[HISS] Co4RuSi5 (P4/m): computed band gap = 0.0 eV
[DFT-HSE06] Pb3SnS3Se (R3m): computed band gap = 0.5 eV
[DFT-HSE06] Pb4SnS2Se3 (R3m): computed band gap = 0.6 eV
[DFT-HSE06] Mg3TaAu4 (P4/mmm): computed band gap = 0.0 eV
[DFT (LDA)] TeAsI (P21/m), under biaxial strain of +2.4% in the (100) plane, other dimensions fixed: computed band gap = 0.9 eV
[CAM-B3LYP] PtS (P42/m): computed band gap = 4.1 eV [experimental value: PtS (P42/mmc): optical gap 1.4 eV (at an unstated temperature, by diffuse reflectance)]
[DFT-HSE06] CuInSnTeSe3 (P1), +2.4% [010] uniaxial strain: computed band gap = 1.3 eV
[DFT-HSE06] La2Pd4GaAl3 (P-4m2), -3.6% [001] uniaxial strain: computed band gap = 0.0 eV